Calculated properties

PBE predicts that trigonal CoPt2Ni2Si4 (P3m1, no. 156) has a cell parameter a of 3.941 angstrom, a lattice parameter c of 9.622 angstrom, a D_calc of 8.710 g/cm^3, a mean NN distance of 2.310 angstrom, a shortest bond length from Si to its first coordination sphere of 2.204 angstrom and a largest Si–ligand distance in the first coordination shell of 2.667 angstrom.
PBEsol gives trigonal ordered CdSe0.5Te0.5 (P3m1, no. 156) (+1.5% equibiaxial strain in (0001)) a cell parameter a of 4.500 angstrom, a lattice parameter c of 7.165 angstrom, a D_calc of 5.701 g/cm^3, a mean NN distance of 2.688 angstrom, a shortest bond length from Se to its first coordination sphere of 2.637 angstrom and a largest Se–ligand distance in the first coordination shell of 2.698 angstrom.
PBEsol predicts that trigonal CaZn2P2 (P-3m1, no. 164) (-0.75% equibiaxial strain in (11-20)) has a cell parameter a of 3.968 angstrom, a lattice parameter c of 6.682 angstrom, a D_calc of 4.219 g/cm^3, a mean NN distance of 2.492 angstrom, a shortest bond length from Zn to its first coordination sphere of 2.397 angstrom and a largest Zn–ligand distance in the first coordination shell of 2.492 angstrom. As measured, unstrained CaZn2P2 (trigonal P-3m1 Zintl phase) has a = 4.038, c = 6.836 Å (powder X-ray diffraction refinement).
PBE predicts that tetragonal AuGaTe2 (P4/nmm, no. 129) has a cell parameter a of 4.137 angstrom, a lattice parameter c of 11.62 angstrom, a D_calc of 8.716 g/cm^3, a mean NN distance of 2.888 angstrom, a shortest bond length from Ga to its first coordination sphere of 2.873 angstrom and a largest Ga–ligand distance in the first coordination shell of 2.925 angstrom.
PBE predicts that orthorhombic ordered Co2Hf0.5Zr0.5Si2 (Cmmm, no. 65) (at p = 2.5 GPa) has a cell parameter a of 5.267 angstrom, a unit-cell edge length b of 9.625 angstrom, a lattice parameter c of 5.266 angstrom, a D_calc of 7.685 g/cm^3, a mean NN distance of 2.366 angstrom and a shortest bond length from Zr to its first coordination sphere of 2.879 angstrom.
LDA predicts that orthorhombic ordered Hf0.25Ti0.75Si (Pmn21, no. 31) (-0.5% equibiaxial strain in (001)) has a cell parameter a of 3.608 angstrom, a unit-cell edge length b of 12.93 angstrom, a lattice parameter c of 5.007 angstrom, a D_calc of 6.178 g/cm^3, a mean NN distance of 2.465 angstrom and a shortest bond length from Si to its first coordination sphere of 2.380 angstrom.
PBEsol gives SnSi6C3 (Cm) (at 3 GPa) a cell parameter a of 12.57 angstrom, a unit-cell edge length b of 2.831 angstrom, a lattice parameter c of 8.997 angstrom, a D_calc of 4.015 g/cm^3, a mean NN distance of 1.918 angstrom and a shortest bond length from C to its first coordination sphere of 1.648 angstrom.
PBEsol predicts that orthorhombic Ti2ZnSn (Pmmm, no. 47) has a cell parameter a of 2.924 angstrom, a unit-cell edge length b of 4.017 angstrom, a lattice parameter c of 5.688 angstrom, a D_calc of 6.954 g/cm^3, a mean NN distance of 2.758 angstrom and a shortest bond length from Ti to its first coordination sphere of 2.682 angstrom.
PBEsol predicts that cubic TiNbRu2 (Fm-3m, no. 225) (at p = 15 GPa) has a cell parameter a of 6.075 angstrom, a D_calc of 10.16 g/cm^3, a mean NN distance of 2.631 angstrom, a shortest bond length from Nb to its first coordination sphere of 2.631 angstrom, a largest Nb–ligand distance in the first coordination shell of 2.631 angstrom and a change in cell volume of -5.297 %.
PBEsol predicts that R8 Si (R-3, no. 148) (+1% equibiaxial strain in (0001)) has a cell parameter a of 9.462 angstrom, a lattice parameter c of 5.572 angstrom, a D_calc of 2.591 g/cm^3, a mean NN distance of 2.367 angstrom, a shortest bond length from Si to its first coordination sphere of 2.364 angstrom and a largest Si–ligand distance in the first coordination shell of 2.423 angstrom. Measurements on Si (Fd-3m) find a density of 2328 kg/m³ (300 K, n-type).
PBEsol predicts that monoclinic Cd3S2Se (Cm, no. 8) (-2.25% equibiaxial strain in (100)) has a cell parameter a of 15.81 angstrom, a unit-cell edge length b of 4.094 angstrom, a lattice parameter c of 9.735 angstrom, a D_calc of 5.226 g/cm^3, a mean NN distance of 2.529 angstrom and a shortest bond length from Cd to its first coordination sphere of 2.509 angstrom.
PBE gives MgCu3S4 (P4mm) a cell parameter a of 6.377 angstrom, a lattice parameter c of 3.753 angstrom, a D_calc of 3.734 g/cm^3, a mean NN distance of 2.348 angstrom, a shortest bond length from S to its first coordination sphere of 2.292 angstrom and a largest S–ligand distance in the first coordination shell of 2.311 angstrom.
PBE gives trigonal AgCuBr2 (P3m1, no. 156) (+1.5% equibiaxial strain in (0001)) a cell parameter a of 4.236 angstrom, a lattice parameter c of 7.053 angstrom, a D_calc of 5.018 g/cm^3, a mean NN distance of 2.546 angstrom, a shortest bond length from Cu to its first coordination sphere of 2.475 angstrom and a largest Cu–ligand distance in the first coordination shell of 2.542 angstrom.
PBEsol predicts that InGaAsSb (Pmm2) has a cell parameter a of 4.286 angstrom, a unit-cell edge length b of 4.330 angstrom, a lattice parameter c of 6.120 angstrom, a D_calc of 5.573 g/cm^3, a mean NN distance of 2.582 angstrom and a shortest bond length from In to its first coordination sphere of 2.646 angstrom.
PBE predicts that orthorhombic Ag4CuNiIn2 (Pmm2, no. 25) has a cell parameter a of 4.681 angstrom, a unit-cell edge length b of 5.676 angstrom, a lattice parameter c of 5.173 angstrom, a D_calc of 9.464 g/cm^3 and a mean NN distance of 2.816 angstrom.
PBEsol gives γ′-Fe3NiN a cell parameter a of 3.711 angstrom, a D_calc of 7.804 g/cm^3 and a mean NN distance of 2.009 angstrom. Measurements on Fe3NiN (Pm-3m) find a = 3.79 Å (cubic antiperovskite).